Volume: theory against experiment

SrCd2Sb2 (P-3m1)
- calculated, PBE: 31.41 Å³/atom
- calculated, HSE06: 30.64 Å³/atom
- calculated, LDA: 28.19 Å³/atom
- calculated, r2SCAN: 30.8 Å³/atom
- calculated, rVV10: 31.69 Å³/atom
- calculated, LAK: 32.81 Å³/atom
- calculated, PBE0: 30.79 Å³/atom
- calculated, PBEsol: 29.68 Å³/atom
- experiment: 30.04 Å³/atom (diffraction)

monoclinic HfO2 (P21/c)
- calculated, PBE: 11.79 Å³/atom
- calculated, HSE06: 11.56 Å³/atom
- calculated, r2SCAN: 11.53 Å³/atom
- calculated, PBEsol: 11.28 Å³/atom
- calculated, PW91: 11.69 Å³/atom
- calculated, PBE0: 11.56 Å³/atom
- calculated, PET-MAD (a learned potential that was trained on r²SCAN), at its own relaxed structure and not DFT's: 11.57 Å³/atom
- calculated, LDA: 11.03 Å³/atom
- experiment: 11.53 Å³/atom (diffraction)
- experiment: 11.53 Å³/atom (diffraction)

Tm2Te4SO14 (P-1)
- calculated, r2SCAN: 14.07 Å³/atom
- experiment: 14.01 Å³/atom (100 K, diffraction)

K3B3O4(OH)4·2H2O (Cmc21)
- calculated, r2SCAN: 9.94 Å³/atom
- experiment: 10.34 Å³/atom (296 K, diffraction)